Simulation summary

rev-vdW-DF2 predicts that CuCN (P6mm) has a volume per atom of 15.7 Å³/atom.
GGA-PBEsol gives Mg₃HgS₄ (No. 215) a volume per atom of 23.2 Å³/atom.
HSE06 gives HfNb3PdIn (P1) a volume per atom of 18.3 Å³/atom.
r2SCAN+rVV10 predicts that SrCaRh₄Sn₄ (No. 65) has a volume per atom of 21.9 Å³/atom.
r²SCAN predicts that ScGaAl₂N₄ (No. 65) (pressurized to 12 GPa) has a volume per atom of 9.0 Å³/atom.
optB88-vdW gives Ba₃N₂ (No. 167) a volume per atom of 27.8 Å³/atom.
r²SCAN predicts that MgLa₂Al (No. 123) has a volume per atom of 29.6 Å³/atom.
SOGGA gives CdHg₂STe₂ (No. 21) a volume per atom of 27.3 Å³/atom.
GGA-PBEsol gives Ba6Sr2MgCa3 (Imm2) a volume per atom of 48.3 Å³/atom.
GGA-PBEsol predicts that AgAlGeSeS3 (P1) has a volume per atom of 22.1 Å³/atom.
HSE06 predicts that Zr₂As (No. 139) ([001] axis strained uniaxially by -2%) has a volume per atom of 19.3 Å³/atom.
r²SCAN predicts that ZrSi₂C₃ (No. 44) ([010] axis strained uniaxially by -1.5%) has a volume per atom of 12.1 Å³/atom.
r2SCAN+D3(BJ) gives rhombohedral As ([112̄0] axis strained uniaxially by -1%) a volume per atom of 21.6 Å³/atom. When unstrained As (R-3m) is measured, the volume is 21.52 Å³/atom (299 K, diffraction).
GGA-PBEsol predicts that Al₃B₂P₅ (No. 160) has a volume per atom of 16.8 Å³/atom.
PET-OMat-S (machine-learned potential) predicts that SrCaS₆ (No. 81) has a volume per atom of 21.8 Å³/atom.
MACE-MPA-0 (machine-learned potential) gives Hf₃ZrN₂S₂ (No. 156) a volume per atom of 14.7 Å³/atom.
AFQMC gives sphalerite (ZnS) a volume per atom of 19.6 Å³/atom. As measured, it has a volume of 19.84 Å³/atom (diffraction).
SevenNet-0 (machine-learned potential) predicts that CaGa2SiP3N (Cm) has a volume per atom of 18.9 Å³/atom.
HSE06 gives Ni₂Ge (No. 194) a volume per atom of 11.5 Å³/atom.
HSE12 predicts that InCu₂Sn₄ (No. 166) has a volume per atom of 23.1 Å³/atom.
GGA-PBEsol gives MgPb₂Sn₂Se₅ (No. 44) a volume per atom of 26.2 Å³/atom.
GGA-PBEsol predicts that NaLiCo2O4 (R-3m) (1 + 1 superlattice) has a volume per atom of 8.6 Å³/atom.
HSE06 predicts that SnGe₄Si (No. 44) (pressurized to 4.5 GPa) has a volume per atom of 22.9 Å³/atom.
r2SCAN+rVV10 gives CoBi₂O₆ (No. 162) ([0001] axis strained uniaxially by +1.6%) a volume per atom of 12.5 Å³/atom.